CoCu3Al2 [P4mm, tetragonal] | optB88-vdW | density of states within about 0.2 eV of the Fermi energy 0.405 states/eV per atom
Y2Co5P2 [P4/mmm, tetragonal], +3% biaxial strain in the (001) plane, other dimensions held | DFT-r2SCAN (remark: doubtful) | density of states within about 0.2 eV of the Fermi energy 0.790 states/eV per atom | spin polarization P close to the Fermi level -26.41 % | maximum local spin moment 0.973 Bohr magnetons
Y2Ni3 [Cmce, orthorhombic], on the lattice of Sc2Ni3 | DFT-r2SCAN | density of states within about 0.2 eV of the Fermi energy 0.525 states/eV per atom | isotropic shear modulus μ (Hill approximation) 43.45 GPa | polycrystalline Young's modulus (Hill) 120.8 GPa | Poisson's ratio (Hill) 0.391 | polycrystalline longitudinal elastic wave velocity v_l 5.546 km s⁻¹ | transverse acoustic velocity v_T in polycrystalline form 2.350 km s⁻¹
1T-vanadium(IV) sulfide, at 4.5 GPa | DFT-r2SCAN | density of states within about 0.2 eV of the Fermi energy 0.678 states/eV per atom | Fermi-surface average of v_F 3.416 10⁵ m/s
MnFeZrGe2 [I-4m2, tetragonal], at 6 GPa | DFT (LDA) | density of states within about 0.2 eV of the Fermi energy 0.694 states/eV per atom | spin polarization P close to the Fermi level -34.19 % | maximum local spin moment 2.092 Bohr magnetons
NbIr2Co [P4/mmm, tetragonal] | rMS-RPBEl | density of states within about 0.2 eV of the Fermi energy 0.453 states/eV per atom | Fermi-surface average of v_F 5.030 10⁵ m/s
pyrolusite (manganese(IV) oxide), +1.5% biaxial strain in the (001) plane | DFT (LDA) | density of states within about 0.2 eV of the Fermi energy 0.269 states/eV per atom | maximum local spin moment 2.611 Bohr magnetons; vs experiment: unstrained MnO2 (rutile, P42/mnm): ordered moment 2.34 μB (for Mn, neutron scattering)
Hf2NbSe2Te4 [P3m1], +4.5% biaxial strain in the (0001) plane | HSE06+D3(BJ) | density of states within about 0.2 eV of the Fermi energy 0.223 states/eV per atom
TiAu6Ag [C2/m, monoclinic] | DFT-PBEsol | density of states within about 0.2 eV of the Fermi energy 0.507 states/eV per atom
Ru2MoNiAl4 [P4mm, tetragonal] | BLYP+SOC | density of states within about 0.2 eV of the Fermi energy 0.646 states/eV per atom
Sc2Ni6B [Fm-3m, cubic], +1.6% uniaxial strain along [110] | DFT-PBEsol | density of states within about 0.2 eV of the Fermi energy 0.637 states/eV per atom | E_strain -0.673 meV/atom | uniaxial stress (+ tensile, − compressive) 0.068 GPa
Ta2NbGe2 [P4/mbm, tetragonal] | rev-vdW-DF2 | density of states within about 0.2 eV of the Fermi energy 0.612 states/eV per atom
YSi2 (yttrium disilicide) [Fm-3m, cubic] | DFT-HSE06 | density of states within about 0.2 eV of the Fermi energy 0.465 states/eV per atom | Fermi-surface average of v_F 9.261 10⁵ m/s | E − E(I41/amd) 839.9 meV/atom
CoNiGe2 [P21/m, monoclinic] | DFT-HSE06 | density of states within about 0.2 eV of the Fermi energy 0.270 states/eV per atom
ordered Ta0.6Nb0.4C [Immm, orthorhombic], +0.75% biaxial strain in the (010) plane | DFT-PBEsol | density of states within about 0.2 eV of the Fermi energy 0.335 states/eV per atom | E_strain 3.274 meV/atom | direction-averaged in-plane stress σ_ip (positive for tension) 6.183 GPa
MAX-phase V2GaC, +0.5% uniaxial strain along [1-100] | DFT-PBEsol | density of states within about 0.2 eV of the Fermi energy 0.559 states/eV per atom | E_strain 0.263 meV/atom | uniaxial stress (+ tensile, − compressive) 1.520 GPa
Hf2ZnAl [Pmmm, orthorhombic] | r2SCAN+SOC | density of states within about 0.2 eV of the Fermi energy 0.655 states/eV per atom | Fermi-surface average of v_F 3.485 10⁵ m/s
Ti2V2Si2C [Cm, monoclinic], at 12 GPa | DFT (LDA) | density of states within about 0.2 eV of the Fermi energy 0.646 states/eV per atom
Nb2CS2 [R-3m], +1.6% uniaxial strain along [11-20], other dimensions held | vdW-DF2 | density of states within about 0.2 eV of the Fermi energy 0.347 states/eV per atom
SrMg2Au2Pb2 [R-3m, rhombohedral] | rSCAN | density of states within about 0.2 eV of the Fermi energy 0.287 states/eV per atom
Cr3Si-type Mo3Pt, at 10 GPa | DFT-HSE06 | density of states within about 0.2 eV of the Fermi energy 0.517 states/eV per atom
Pt3Sn [Fm-3m, cubic] | DFT (LDA) | density of states within about 0.2 eV of the Fermi energy 0.444 states/eV per atom | Fermi-surface average of v_F 7.911 10⁵ m/s
TiCo7 [P-6m2] | DFT-PBEsol (remark: doubtful) | density of states within about 0.2 eV of the Fermi energy 1.095 states/eV per atom | spin polarization P close to the Fermi level -53.59 % | isotropic shear modulus μ (Hill approximation) 95.68 GPa | polycrystalline Young's modulus (Hill) 252.0 GPa | C11 357.0 GPa | C12 196.2 GPa
Co4CuAl5 [P4/mmm, tetragonal] | DFT-PBEsol | density of states within about 0.2 eV of the Fermi energy 0.410 states/eV per atom | isotropic shear modulus μ (Hill approximation) 109.5 GPa | polycrystalline Young's modulus (Hill) 272.6 GPa | C11 295.6 GPa | C12 121.8 GPa | C13 128.0 GPa